Calculated properties

Within HSE06, AgAlS2 [P42/m] (on the lattice of AgAlSe2) is found to have a theoretical direct band gap of 4.124 eV. As measured, unstrained AgAlS2 (I-42d) has a band gap of 3.13 eV (single crystal, room-temperature gap).

Cs2SCl4IBr [I4mm] was studied in HSE06, where its theoretical direct band gap equals 2.653 eV.

ScTaO4 [C2/c] (-3.6% biaxial strain in the (001) plane) was studied in M08-SO, where its theoretical direct band gap equals 8.678 eV.

Within HSE06, Mg3BN3 [P4/mmm] (-1.2% uniaxial strain along [110]) is found to have a theoretical direct band gap of 1.474 eV.

ZrPtS2Se2 [P3m1] (on the lattice of TiPtS2Se2) was studied in GW (G₀W₀@r2SCAN), where its theoretical direct band gap equals 1.482 eV.

ZrRu2Si [Fm-3m] was studied in r²SCAN, where its theoretical direct band gap equals 0.498 eV.

Zn4As2IBr [I-4] (+1.6% biaxial strain in the (100) plane, other dimensions held) was studied in HSE06, where its theoretical direct band gap equals 2.114 eV.

zinc-blende GaSb [F-43m] (+1.2% shear strain between [001] and [110]) was studied in HISS, where its theoretical direct band gap equals 1.095 eV. In experiments on unstrained GaSb (zinc blende, F-43m), the band gap is 0.73 eV (300 K, direct).

Within HSE06, Li2Ga2Se3Te [C2] is found to have a theoretical direct band gap of 2.924 eV.

BiInSb2S6 [Cm] was studied in RS-DDH+SOC, where its theoretical direct band gap equals 1.344 eV.

Within PBEsol, Ga3AlN4 [P3m1] (+2.4% biaxial strain in the (0001) plane, other dimensions held) is found to have a theoretical direct band gap of 2.013 eV. In the lab, Ga3AlN4 (alloy, P63mc) shows a band gap of 3.95 eV (film, 106 nm, 300 K, spectroscopic ellipsometry).

Mg2Cd3Se3Te2 [R3m] (-2.4% uniaxial strain along [0001]) was studied in B1WC, where its theoretical direct band gap equals 1.281 eV.